Compound; Symmetry; Theory; Remark; Result; expt.
orthorhombic VNa3B6O13; P212121; DFT-PBE; it relaxed far from the starting structure; "a 7.776 Å; b-axis lattice constant 10.340 Å; length of lattice vector c 12.875 Å"; a = 7.736, b = 10.188, c = 12.57 Å (273 K, diffraction, on the paper's own axes)
rhombohedral Sb; R-3m; DFT-PBEsol; -; "a 4.321 Å; length of lattice vector c 11.055 Å"; a = 4.307, c = 11.273 Å (trigonal)